formula, space group, system, functional, remark, result, experiment
GeSb2Te4, R3m, +3% biaxial strain in the (0001) plane, rev-vdW-DF2, -, ε_⊥ (normal to the (0001) plane) -3.112 %, -
Pd3Cu3Sn2, "R-3m, #166", -, DFT-LDA, doubtful: it includes the strain energy of another functional's geometry, formation energy per atom -0.25 eV atom⁻¹, -
BaSrZr2O6, "P4/mmm, #123", -, r2SCAN meta-GGA, doubtful, average distance from each atom to its closest neighbor 2.253 Å; lattice constant c 8.356 Å; mean distance between the zirconium site and the 6 closest atoms 2.089 Å, -
ordered NaMg0.5Cd0.5, "P63/mmc, #194", +4.5% uniaxial strain along [1-100], DFT (PBE), without LO-TO splitting, highest Γ-point phonon frequency 205 1/cm, -
CrSb2, Fdd2, -1.5% biaxial strain in the (010) plane, DFT (PBE), -, mean density of states in a window of roughly ±0.4 eV centred on E_F 0.331 states/eV per atom; maximum site-projected spin moment 2.575 μB; ΔE vs. the undeformed cell 5.109 meV/atom; average in-plane stress (tensile positive) -2.394 GPa, "unstrained CrSb2 (marcasite, Pnnm): ordered moment 1.94 μB (for Cr, neutron diffraction)"
V3Nb3CN5, Cm, -, DFT (PBEsol), -, volume per atom 9.5 A^3/atom, -
CdPtCl6, R-3m, -, HSE06@PBE, -, computed lowest direct bandgap 3.178 eV, -
KLiTaNbO6, "C2, #5", on the lattice of LiAgTaNbO6, optB88-vdW, -, hole effective mass (harmonic mean over directions) 1.701 m_e, -
SiS2, "P6222, #180", -, CHGNet 0.3.0 (machine-learned potential), -, volume per atom 29.5 A^3/atom, SiS2 (I-42d): volume 21.34 Å³/atom (diffraction)
ScGa2N3, P3m1, -, DFT (PBEsol), -, volume per atom 12.3 A^3/atom, -
CdMg3S3Te, "P3m1, #156", -1% biaxial strain in the (0001) plane, PET-MAD-S 1.6+D3(BJ) (machine-learned potential), -, ΔE vs. the undeformed cell 1.412 meV/atom; average in-plane stress (tensile positive) -0.898 GPa, -
ordered W0.5Mo0.5O3, "Imma, #74", +5.4% shear strain between [010] and [001], PBE0@PBE, -, computed electronic band gap 2.39 eV, -